Computed values

HSE06+D3 predicts that Pb2TeI2 in R-3m, #166 has a calculated band-gap energy of 1.91 eV. Experiment gives MgS (Fm-3m) a highest zone-centre phonon of 240 cm⁻¹ (infrared spectroscopy). PBEsol, harmonic predicts that wurtzite magnesium sulfide in P63mc, #186 has a lowest non-acoustic phonon frequency at Γ using the PBEsol functional (negative values denote imaginary modes) of 85 1/cm, an ω_max(Γ) (PBEsol, no NAC) of 337 1/cm, a PBEsol-calculated frequency of the lowest-lying cell-doubling phonon (negative for an unstable mode) of 64 1/cm, a PBEsol frequency of the most unstable phonon mode (negative, or 0 if no mode is unstable) of 0 1/cm, an ω_max (PBEsol phonons) of 426 1/cm and an average phonon frequency (PBEsol) of 242 1/cm. r2SCAN+rVV10 predicts that Zr2Ba3Te2S5 in I4/mmm, #139 has a lowest optic-mode frequency ω_opt,min of 35 1/cm and a highest zone-centre phonon wavenumber with the longitudinal-optical (LO) correction of 411 1/cm. the Bethe-Salpeter equation (on r2SCAN's bands, from G0W0's gap) predicts that kotoite-type magnesium orthoborate (gap: G0W0) has a calculated E_opt (lowest bright exciton, QP gap from G0W0) of 7.95 eV. PBEsol gives IrNi2Nb in Pmmn, #59 a mass density of 12.95 g cm⁻³ and a DOS(E_F) of 0.40 per eV per atom. r2SCAN+rVV10 predicts that ErOCl in P63mc, #186 has a mass density of 6.55 g cm⁻³ and an energy above the convex hull of competing phases of -113 meV per atom. PET-MAD, by classical dynamics at 300 K gives CsRh3PbS2 in R-3m (temperature: 1200) a linear CTE at room temperature (MD, universal potential) of 17.0 ×10⁻⁶ K⁻¹. r²SCAN predicts that Ca3Ir(CN)3 in P63/m has a formation energy from the elements of -0.75 eV atom⁻¹. r2SCAN, averaged at 300 K gives FeLaBaO4 in I4mm, #107 a direction-averaged hole mass of 0.78 m_0. PBEsol predicts that V12Zr2P7 in P-6, #174 has a magnetic moment of 0.00 μB per atom. r²SCAN gives InY3O6 in Ia-3, #206 an electron effective mass for density of states calculations of 0.38 m_0, an effective electron mass m_n* in the direction of lowest mass of 0.39 m_0, a heaviest principal electron mass of 0.39 m_0, an interband spacing to the next-higher band at the electron band edge of 2.32 eV, a hole density-of-states effective mass of 19.16 m_0 and an effective hole mass m_h* along the direction of smallest mass of 9.00 m_0. r2SCAN, of the electrons alone, at long wavelengths predicts that Ga2SnSiS6 in P1 has an optical birefringence of 0.192 and a refractive index n of 2.413. r²SCAN gives OsRu3Si4 in Im-3m, #229 a resistivity ρ at 300 K of 4.0 μΩ-cm. anisotropic Eliashberg theory in PBEsol gives MoWB2 in Amm2, #38 an anisotropic Eliashberg T_c of 5.0 K. r2SCAN+rVV10 gives ThLi2P2 in P-3m1, #164 (remark: without LO-TO splitting) a highest-frequency Γ mode without LO–TO splitting of 378 1/cm. r²SCAN predicts that GaIrGe in Cm, #8 has a magnetic moment of 0.00 μB per atom. r²SCAN predicts that TiCuRb3Se4 in P2/c, #13 has a mass density of 3.80 g cm⁻³, an energy above the convex hull of competing phases of 33 meV per atom and an atomisation energy per atom of 3.59 eV atom⁻¹. In experiments on Sn3N4 (Fd-3m), the band gap is 1.55 eV (γ, spinel). HSE06 predicts that spinel Sn3N4 in Fd-3m has a calculated band-gap energy of 1.77 eV. r²SCAN predicts that Y3RhP in Cmcm has a cell volume per atom of 24.9 Å3/atom. r²SCAN gives Th3RhAl5 in P-62m a r2SCAN electron-phonon resistivity at room temperature in the lowest-resistivity direction of 29.73 μΩ-cm, a resistivity anisotropy ρ_max/ρ_min (r2SCAN) of 1.55, an electrical resistivity due to phonon scattering at 77 K, calculated with Ziman's formula and the r2SCAN functional of 6.22 μΩ-cm, a temperature coefficient of the phonon-limited resistivity at room temperature in r2SCAN of 0.37 % per K, a Drude momentum relaxation time at room temperature calculated with r²SCAN of 15.8 fs and a plasma energy ħω_p (r2SCAN) of 2.82 eV. r²SCAN gives Al2CrO6 in R3m a bulk elastic modulus of 119 GPa. r²SCAN predicts that ZnCo2Si in Fm-3m, #225 has a cell volume per atom of 10.8 Å3/atom. PBEsol gives Zn3Ni4Ge5 in P-43m, #215 (wavelength: 633, thickness: 10) a smallest principal plasma frequency ħω_p of 6.56 eV, an ω_p,mid/ω_p,max (principal values) of 1, an optical reflectivity at a wavelength of 633 nm of 57 %, a plasmonic FOM (−Re ε/Im ε) at 633 nm of 0.27, a CIE 1976 lightness (L*) of 80 and a colour coordinate a* of 0.00. r²SCAN gives rock-salt yttrium antimonide in Fm-3m, #225 a r2SCAN electron-phonon resistivity at room temperature in the lowest-resistivity direction of 24.29 μΩ-cm.